Calculations on ordered Si0.125Ge0.875 in P-43m, #215 ((111) biaxial strain, ε = +1.6%) with PET-OMAD-S (machine-learned potential) (remark: without LO-TO splitting) yield an ω_max(Γ) of 366 1/cm.

With GLLB-SC, we obtain for Mg3ZnCd2S3Se3 in Cm, #8 (+3% strain along [010], no Poisson relaxation) a direction-averaged hole mass m_h (harmonic mean) of 0.516 m_e.

Calculations on W3GeSi5 in Fmm2, #42 (under uniaxial strain of -2% in the [001] direction) with PBE+SOC yield a calculated energy gap of 0.00 eV.

With BLYP, we obtain for Cd3HgTe4 in P-43m (+2% biaxial strain in the (001) plane, other dimensions held) an E_strained − E_unstrained of 6.205 meV atom⁻¹ and an average of the two in-plane principal stresses (tension taken as positive) of 1.156 GPa.

With DFT-LDA, we obtain for Pb2TiSnO6 in I4/m, #87 ((110) biaxial strain, ε = +0.5%) a unit-cell parameter a of 5.572 Å, a c lattice constant of 8.053 Å, a volumetric mass density of 8.994 g/cm3, a mean distance to the closest neighbouring atom of 2.087 Å, a shortest center-to-vertex distance in the O coordination polyhedron of 1.936 Å and a first-shell O bond distance (max.) of 2.064 Å.

With DFT (PBEsol), we obtain for FePt2Ni5 in P4/mmm (-0.75% biaxial strain in the (001) plane) a strain perpendicular to the (001) plane of 0.881 %.

With DFT-LDA, we obtain for rhombohedral MoS2 (2 GPa) a mean atomic volume of 16.3 Å³ per atom. Experiment gives MoS2 (R3m) at ambient pressure a volume of 17.68 Å³/atom (diffraction).

Calculations on Cs2Cu3ZrF12 in R-3m, #166 with DFT (PBE) yield a maximum spin magnetic moment on a single atom of 0.735 Bohr magnetons.